Simulation summary

## silicon carbide in P6₃/mmc, neutral C vacancy (V_C), 36-atom cell
PBEsol results
average nearest-neighbor outward relaxation at the defect site: 0.058 Å
displacement d_max of the most displaced host atom: 0.061 Å

## corundum (alumina)
r2SCAN+D3(BJ) results
calculated band gap E_g: 6.78 eV
experiment: band gap = 9.0 eV

## HfNi₂O₆Ti in R3
CHGNet 0.3.0 (machine-learned potential) results
elastic Debye temperature θ_D: 425.0 K

## thortveitite-type cadmium pyroarsenate, (110) surface plane, 10.9 Å film
PBEsol results
EA: 5.36 eV

## AlAsNi₂ in Pmc2₁, (010) surface plane, 11.1 Å film
PBE results
remark: doubtful: it includes the strain energy of another functional's geometry
E_surf: 1.04 J/m2

## IrSi₂Ta in Pmn2₁, (100) surface plane, 4.1 Å film
PBE results
E_vac − E_VBM: 4.76 eV

## Al₄AsPSb₂ in Pm
PBE+D4 results
average electron effective mass: 0.34 m₀

## As₂Ru₂Sr in I4/mmm, (100) surface plane, 4.2 Å film
r2SCAN+SOC results
remark: doubtful: it includes the strain energy of another functional's geometry
E_surf: 1.44 J/m2